Computed values

formula	symmetry	case	lab value	theory	remark	V/N [A^3/atom]
monoclinic Ni<sub>2</sub>CoCl<sub>6</sub>	C2/m	-	-	r2SCAN+U+rVV10	-	20
rhombohedral gallium monosulfide (GaS)	R-3m	-	GaS (P63/mmc): volume = 21.57 Å³/atom (diffraction)	r2SCAN+rVV10	-	22
tetragonal LaAsOSe<sub>2</sub>	P4/nmm	-	-	r2SCAN+rVV10	-	22
HfO1.875Se0.125	P21/c	random alloy	-	r²SCAN	-	12
Y<sub>2.5</sub>Lu<sub>2.5</sub>Ge<sub>3</sub>	P6<sub>3</sub>/mcm	substitutionally disordered alloy	-	r²SCAN	-	24
trigonal Rb<sub>2</sub>TbYO<sub>4</sub>	P-3m1	-	-	r²SCAN	-	17
LaNi<sub>0.5</sub>Fe<sub>0.5</sub>O<sub>3</sub>	R-3c	substitutionally disordered alloy	-	r2SCAN+U	The cell didn't keep the structure that is given, since the atoms of one kind of site moved 0.15 Å together, so its values are those of a distorted form; One of its two starts of the spins gave no result, and may have been far lower, so its energies are only upper limits	12
orthorhombic Sc<sub>5</sub>TiCu<sub>6</sub>	Immm	-	-	r²SCAN	-	16